DFT results

Al4SbP3 [P-43m] / SOGGA11 (remark: doubtful: the gap is so narrow that the bands may be crossed or inverted) / theoretical VBM–CBM gap 0.1 eV
rhombohedral CoNi<sub>3</sub>Cu<sub>4</sub> [R3m, #160] / r2SCAN+rVV10 / theoretical VBM–CBM gap 0.0 eV
monoclinic BaSnO<sub>3</sub> [C2/c, #15], (010) facet, 10.4 Å film / r²SCAN / theoretical VBM–CBM gap 2.1 eV [observed: bulk BaSnO3 (cubic perovskite, Pm-3m): band gap = 3.0 eV (indirect, approximate)]
LaPrLi2In10 [I4/mmm] / PBEsol+U / theoretical VBM–CBM gap 0.0 eV
hexagonal DyCuSn [P6<sub>3</sub>mc, #186] / TASK / theoretical VBM–CBM gap 0.0 eV
cubic WPt<sub>12</sub> [Im-3, #204], (001) facet, 7.4 Å film / HSE06 / theoretical VBM–CBM gap 0.0 eV
Sc3Ga, (10-10) film, about 11 Å thick, with Mg for the outermost Sc / HSE12s / theoretical VBM–CBM gap 0.0 eV
AgCuS [Pnma], (100) surface, 7.9 Å film / GGA-PBEsol / theoretical VBM–CBM gap 0.2 eV [observed: bulk AgCuS (room-temperature orthorhombic (beta), Cmc21): band gap = 0.9 eV (optical diffuse reflectance)]